DFT results

Calculations on a nanosheet of CdCl2-type cobaltous chloride (3 layers) with mTASK yield a largest atomic spin magnetic moment of 2.747 Bohr magnetons.

With r2SCAN+D3(BJ), we obtain for substitutional Hf on the Zn site in zinc monoxide in F4̄3m (1 in 16) a largest atomic spin magnetic moment of 0.000 Bohr magnetons.

With vdW-DF2, we obtain for UMnO4 in Imma a largest atomic spin magnetic moment of 4.064 Bohr magnetons.

Calculations on YFeF₆ in C2/m with HISS yield a largest atomic spin magnetic moment of 4.324 Bohr magnetons.

With r2SCAN+D3(BJ), we obtain for substitutional P on the Se site (site 2 of 4) in HfZrSn₂Se₈ in P3̄m1 (1 in 24) a largest atomic spin magnetic moment of 0.144 Bohr magnetons.

Calculations on the (0001) surface of FeCuO₃ in R3̄ (18.2 Å film) with DFT-PBEsol (remark: not the ground state) yield a largest atomic spin magnetic moment of 1.884 Bohr magnetons.

Calculations on the (100) surface of Co₆Pd in I4/mmm (5.1 Å film) with DFT-r2SCAN yield a largest atomic spin magnetic moment of 2.111 Bohr magnetons.

Calculations on NiGeO₃ in R3̄ with vdW-DF-cx yield a largest atomic spin magnetic moment of 1.569 Bohr magnetons.

With BLYP+U, we obtain for CrVP₂O₈F₂ in P1̄ a largest atomic spin magnetic moment of 2.819 Bohr magnetons.

With r2SCAN0, we obtain for Re substituting for Si in alpha-quartz SiO2 in P3221 (1 in 9) (remark: doubtful: differences from other cells or methods may come from unequal k-meshes, smearings or other settings) a largest atomic spin magnetic moment of 0.877 Bohr magnetons.

Calculations on popovite (Cu₅As₂O₁₀) with GAM (remark: doubtful: the moment doesn't fit the electron count, so bands are partly filled on this k-mesh) yield a largest atomic spin magnetic moment of 0.560 Bohr magnetons.

With HISS, we obtain for HoOH in F4̄3m a largest atomic spin magnetic moment of 3.947 Bohr magnetons.

Calculations on ZnVO₃ in Cmcm with PBEsol+SOC yield a largest atomic spin magnetic moment of 0.994 Bohr magnetons and a largest magnitude of the atomic orbital moment μL of 0.024 Bohr magnetons.

With TM, we obtain for Ca₂MnWO₆ in P2₁/c (remark: not the ground state) a largest atomic spin magnetic moment of 4.362 Bohr magnetons. Measurements on Ca2MnWO6 (P21/c) find an ordered moment of 4.91 μB (for Mn, 1.9 K, neutron powder diffraction).

Calculations on Cd4Al15GeAs16S4 in R3m with optB88-vdW (remark: doubtful: the moment doesn't fit the electron count, so bands are partly filled on this k-mesh) yield a largest atomic spin magnetic moment of 0.097 Bohr magnetons.

With mTASK, we obtain for K₂NaFeO₃ in Cmme a largest atomic spin magnetic moment of 4.020 Bohr magnetons.

Calculations on a neutral As vacancy in CsZn4P2As in P4/mmm (32-atom cell) with DFT-r2SCAN yield a largest atomic spin magnetic moment of 0.035 Bohr magnetons.

With HSE03, we obtain for the (100) surface of gadolinium oxide chloride in P4/nmm (9.7 Å film) a largest atomic spin magnetic moment of 6.932 Bohr magnetons.

Calculations on substitutional Fe on the B site in magnesium boronitride in P4/mmm (1 in 8) with HSE12 (remark: doubtful: differences from other cells or methods may come from unequal k-meshes, smearings or other settings) yield a largest atomic spin magnetic moment of 2.693 Bohr magnetons.

Calculations on Cr₃MnO₈ in Cm with r2SCAN+rVV10 yield a largest atomic spin magnetic moment of 2.695 Bohr magnetons.

With DFT-r2SCAN, we obtain for a neutral N interstitial in Zr2MnPt9 in P4/mmm (24-atom cell) (remark: doubtful: the result may have an error that comes from the set-up or the analysis) a largest atomic spin magnetic moment of 3.812 Bohr magnetons.

Calculations on a neutral Co-site vacancy (site 1 of 2) in RhCo₃Al₄ in P4/mmm (32-atom cell) with SOGGA11 yield a largest atomic spin magnetic moment of 0.096 Bohr magnetons.

With HISS, we obtain for the (001) surface of NaRuBi2O6 in P21/c (8.0 Å film) (remark: not the ground state) a largest atomic spin magnetic moment of 1.673 Bohr magnetons.

Calculations on the (100) surface of GdVO4 in I41/amd (7.2 Å film) with DFT-r2SCAN yield a largest atomic spin magnetic moment of 6.919 Bohr magnetons.

With DFT-r2SCAN, we obtain for BaTiF₅ in C2/c a largest atomic spin magnetic moment of 0.759 Bohr magnetons.

With HSE06+SOC, we obtain for PrZnSbO in P4/nmm a largest atomic spin magnetic moment of 1.833 Bohr magnetons and a largest magnitude of the atomic orbital moment μL of 2.814 Bohr magnetons.

Calculations on Cu₂MnZrS₄ in Fmm2 with DFT-PBEsol yield a largest atomic spin magnetic moment of 3.900 Bohr magnetons.

Calculations on substitutional Si on the B site (site 4 of 5) in In₂B₅N₇ in Cm (1 in 15) with DFT-r2SCAN yield a largest atomic spin magnetic moment of 0.098 Bohr magnetons.

With DFT-r2SCAN, we obtain for substitutional Mo on the Si site in wurtz-stannite Cu₂HgSiS₄ (1 in 4) (remark: doubtful) a largest atomic spin magnetic moment of 1.207 Bohr magnetons.

Calculations on MgMnCr₄Se₈ in I4̄m2 with DFT-r2SCAN yield a largest atomic spin magnetic moment of 4.378 Bohr magnetons.

Calculations on hexagonal gadolinium sesquioxide in P3̄m1 with GAM yield a largest atomic spin magnetic moment of 6.749 Bohr magnetons.

With r2SCAN+rVV10, we obtain for Nb substituting for Bi (site 1 of 2) in BiTaO4 in P-1 (1 in 4) (remark: doubtful: differences from other cells or methods may come from unequal k-meshes, smearings or other settings) a largest atomic spin magnetic moment of 1.112 Bohr magnetons.